Formula, Space group, System, Theory, Remark, Result, observed
Ni3Sn4, C2/m, -, HSEsol, -, elastic constant C33 200 GPa; elastic constant C44 83.2 GPa; elastic constant C66 58.7 GPa, -
scheelite-type SrMoO4, I4_1/a, -, rVV10, -, longitudinal speed of sound 5.12 km/s; transverse speed of sound 2.76 km/s; Debye temperature 370 K, "longitudinal speed of sound 5.106 km/s (298 K, Hill average from single-crystal elastic constants, ultrasonic pulse), transverse speed of sound 2.83 km/s (298 K, Hill average from single-crystal elastic constants, ultrasonic pulse), Debye temperature 252 K (scheelite, from elastic constants)"
Gd3Ga5O12, Ia-3d, -, B3LYP, -, formation energy -2.7 eV per atom, -
Cs2HgSn3Se8, P212121, -, DFT (PBEsol), -, formation energy -0.6 eV per atom, -
2H-MoSe2, P6_3/mmc, -, PBE+U, -, electronic permittivity 14.1, "electronic permittivity 17.1 (2H, in the basal plane, infrared reflectivity)"
MgCu2, Fd-3m, -, B3LYP, -, volume 15 Å³ per atom, volume 14.42 Å³/atom (diffraction)
zinc blende InSb, F-43m, -, "PET-OMATPES (a learned potential that was trained on r2SCAN), at its own relaxed structure and not DFT's", -, formation energy -0.3 eV per atom, "formation enthalpy -30.5 kJ/mol, or -0.158 eV/atom (298.15 K)"
PbBrF, P4/nmm, -, DFT (PBE), -, isotropic shear modulus 8.36 GPa; isotropic Young's modulus 20.8 GPa; isotropic Poisson's ratio 0.243; elastic constant C11 60.0 GPa; elastic constant C12 24.3 GPa; elastic constant C13 11.0 GPa, -
LaPO4, P2_1/c, -, DFT-LDA, -, bulk modulus 127 GPa, bulk modulus 99 GPa (monazite)
filled skutterudite EuRu4Sb12, -, -, PBE+D3, -, magnetic moment 0.4 μB per atom, "saturation moment per atom 0.365 μB (filled skutterudite, polycrystal, 2.1 K, saturated above 1 T)"
Na3WO4Cl, P4/nmm, -, optB86b-vdW, -, lattice constant a 7.504 Å; lattice constant c 5.327 Å, "a = 7.518, c = 5.36 Å (293 K, diffraction)"
Rb2TeI6, Fm-3m, -, r2SCAN0, -, calculated band gap 2.5 eV, Rb2TeI6 (P4/mnc): optical gap 1.43 eV (optical)
eta-carbide-type Ti4Ni2O, -, -, DFT (PBE), -, lattice constant a 11.329 Å, a = 11.328 Å (X-ray and neutron powder diffraction)
Mn2ZnAs2, P-3m1, -, vdW-DF3-opt2, in its own antiferromagnetic order, magnetic moment 0.0 μB per atom, -
pyrophanite (MnTiO3), -, -, vdW-DF2, in its own antiferromagnetic order, magnetic moment 0.0 μB per atom, -
antifluorite K2O, -, -, PBE0, -, calculated least direct gap 4.32 eV, -
B2 RhAl, Pm-3m, -, revTPSS, -, volume 13 Å³ per atom, -
M'-YTaO4, -, -, r2SCAN0, -, volume 12 Å³ per atom, volume 12.21 Å³/atom (diffraction)
2H-WSe2, -, -, RPBE, it relaxed far from the starting structure, calculated band gap 1.5 eV, band gap 1.2 eV (2H)
Sm-211 (BaSm2CuO5), -, -, HSE06+D3, 4f levels left out, calculated least direct gap 3.76 eV, -
CsTi3Bi5, P6/mmm, -, "RPBE, Reuss's bound, as under hydrostatic pressure", -, bulk modulus 13 GPa, -
orthorhombic Ag2CrO4, -, -, revPBE+D3, D3 may have made this false, volume 14 Å³ per atom, volume 13.99 Å³/atom (diffraction)
K2CuIn3Se6, C2/c, -, r2SCAN+rVV10, -, lattice constant a 11.464 Å; lattice constant b 11.473 Å; lattice constant c 21.231 Å; cell angle β 97.87 degrees, -
K2CuGa3Se6, C2/c, after r2SCAN+rVV10 structural relaxation, PBE0, -, calculated band gap 3.1 eV, -